| Formula | Symmetry | System | Theory | Remark | Result | experiment |
|---|---|---|---|---|---|---|
| GaAlTe2 | I4/mcm | - | WC | - | theoretical smallest valence-to-conduction band gap at the same k-point 0.339 eV | - |
| Mg2CdZnSe4 | Cm | - | PBEsol | - | formation energy from the elements -0.91 eV atom⁻¹ | - |
| Y2AsSb | P4/mmm | - | PBEsol | - | mean atomic volume 26.3 Å3/atom | - |
| TiAlCu3 | R-3m | R-3m order with 57% unlike pairs | r2SCAN | - | net magnetization 0.10 μB/atom | - |
| Cs5AgO2Te | P4/mmm | - | PBE0 | - | mean atomic volume 39.5 Å3/atom | - |
| cubic TiLaO3 | Pm-3m | - | PET-OMat-S (machine-learned potential) | without LO-TO splitting | highest optical phonon frequency at Γ 609 1/cm | TiLaO3 (Pnma): highest zone-centre phonon = 655 cm⁻¹ (300 K, polarized micro-Raman) |
| C5H6N2O5 | P-1 | at 3 GPa | r2SCAN+D3(BJ) | - | orientationally averaged effective hole mass (harmonic average) 1.924 m₀ | - |
| Cs2LuInI6 | P4/mmm | P4/mmm order with 33% unlike pairs | r2SCAN | - | mean atomic volume 48.8 Å3/atom | - |
| SrAuO2 | C2/m | -1.5% uniaxial strain along [010], other dimensions held | MS-B86bl | - | energy difference ΔE with respect to the unstrained lattice 2.096 meV per atom; uniaxial normal stress (compression negative) -2.428 GPa | - |
| PrPtPdMg | P63mc | - | PBEsol | - | mean atomic volume 19.8 Å3/atom | - |
| Ti4CoAl3 | Cm | -0.5% biaxial strain in the (001) plane | HSE06 | - | mean atomic volume 15.2 Å3/atom | - |
| ZnHg4Se2Te3 | I-4m2 | +0.5% biaxial strain in the (001) plane | PBEsol | - | energy difference ΔE with respect to the unstrained lattice 0.195 meV per atom; ⟨σ_∥⟩ (tension positive) 0.217 GPa | - |
| CeRuSbO | P4/nmm | on the lattice of CeRuAsO | r2SCAN | - | electronic density of states near the Fermi level (within about 0.2 eV) 0.687 states/eV per atom; near-E_F spin polarization 51.16 %; Voigt–Reuss–Hill shear modulus 58.61 GPa; polycrystalline Young's modulus (Hill) 152.7 GPa; elastic stiffness constant C11 231.1 GPa; elastic stiffness constant C12 132.8 GPa | - |
| In2Ga2N3As | Pm | - | r2SCAN | - | density 5.617 g/cm³; average distance from each atom to its closest neighbor 2.031 angstrom; lattice parameter b 3.425 angstrom; β (conventional cell) 109.2 deg; ⟨d⟩ from the N site to its 4 NNs 2.154 angstrom | - |
| NiAs-type BaO | P63/mmc | -2% biaxial strain in the (10-10) plane | DD-PBE0 | - | theoretical smallest valence-to-conduction band gap at the same k-point 4.226 eV | unstrained BaO (NaCl type, Fm-3m): smallest direct gap = 3.98 eV (single crystal, 2 K, direct gap at X point) |
| CdSe | P63/mmc | started as C2/m | HSE06+D3(BJ) | - | mean atomic volume 26.4 Å3/atom | CdSe (P63mc): volume = 28.05 Å³/atom (diffraction) |
| TiBi | P63/mmc | started as P63/mmc | r2SCAN | - | density 9.043 g/cm³; average distance from each atom to its closest neighbor 2.855 angstrom; unit cell dimension a 4.103 angstrom; c-axis lattice parameter 12.94 angstrom; d_min(Bi–any atom) 2.842 angstrom | - |
| GeRhF6 | R-3 | - | PBEsol | - | net magnetization 0.12 μB/atom | - |
| In3Al2P5 | R-3m | - | HSE06 | - | theoretical band-gap energy 0.00 eV | In3Al2P5 (alloy, P63mc): band gap = 2.23 eV (nanostructure, 300 K, photoluminescence) |
| ZrVS3Se | Pm | +0.75% uniaxial strain along [010] | MS-B86bl | - | theoretical band-gap energy 0.00 eV | - |
| Cd5HgS3Se3 | P3m1 | - | PBEsol | doubtful: the gap is so narrow that the bands may be inverted | orientationally averaged effective hole mass (harmonic average) 0.134 m₀ | - |
| C2H5F6N2Bi | P21/c | - | HSE06+D3 | - | mean atomic volume 11.9 Å3/atom | - |
| MgV2B6 | P6/mmm | - | PBEsol | - | mean atomic volume 8.1 Å3/atom | - |
| Hg2Zn5Se2Te5 | R3m | - | PET-OMat-S (machine-learned potential) | - | formation energy from the elements -0.40 eV atom⁻¹ | - |